Calculated properties

compound & space group & system & method & remark & highest Γ-point phonon frequency [cm-1] & expt. \\
\hline
CSi7 & R3 & - & DFT-PBE & without LO-TO splitting & 657 & - \\
BGa₇P₈ & Pm & - & DFT-r2SCAN & without LO-TO splitting & 622 & - \\
ZB indium phosphide & - & - & DFT-PBEsol & without LO-TO splitting & 295 & highest zone-centre phonon = 305 cm⁻¹ (zinc blende, single crystal, 300 K, Raman scattering) \\
defect chalcopyrite mercury thiogallate & - & +1% (001) biaxial strain & DFT-PBEsol & without LO-TO splitting & 355 & - \\
Ga₂NP & P4̄m2 & at 2 GPa & WC & without LO-TO splitting & 500 & - \\
O₂PbSn & P4mm & -4.5% biaxial strain in (001), no Poisson relaxation & PBE+D3(BJ) & without LO-TO splitting & 514 & - \\
ordered Cd₀.₅Zn₀.₅S & P3m1 & with the lattice vectors of CdZnSe₂ & DFT-PBEsol & without LO-TO splitting & 263 & - \\
gold(III) selenide & Fdd2 & - & SevenNet-l3i5 (machine-learned potential) & without LO-TO splitting & 206 & - \\